First-principles data

Formula & Space group & System & Functional & Result & measured \\
\hline
In5AlAs2Sb4 & P3m1 & -1% biaxial strain in the (0001) plane & B3PW91 & calculated minimum direct band gap 0.429 eV & - \\
2H-MoTe2 & - & +1.5% shear strain between [1-100] and [0001] & SCAN & calculated minimum direct band gap 1.091 eV & unstrained MoTe2 (P63/mmc): smallest direct gap 1.03 eV (room-temperature photoluminescence) \\
monoclinic ordered CsKCdTe1.5Se0.5 & C2, monoclinic & - & optB88-vdW & calculated minimum direct band gap 0.618 eV & - \\
B5N2P2As & R3m & - & HSEsol & calculated minimum direct band gap 1.353 eV; harmonic mean of the directional hole effective masses 0.313 mₑ & - \\
orthorhombic ordered In0.25Al0.75P & Pmm2, orthorhombic & on the lattice of InAl3As4 & HSE & calculated minimum direct band gap 2.365 eV & - \\
monoclinic Nb2Ba2O7 & C2/m, monoclinic & +3% uniaxial strain along [010] & mBEEF & calculated minimum direct band gap 4.952 eV & - \\
tetragonal TlF & P4/nmm, tetragonal & - & DD-PBE0+SOC & calculated minimum direct band gap 4.193 eV & - \\
monoclinic ordered Zr0.5Ti0.5Se2Br2 & C2, monoclinic & - & rVV10 & calculated minimum direct band gap 0.774 eV & - \\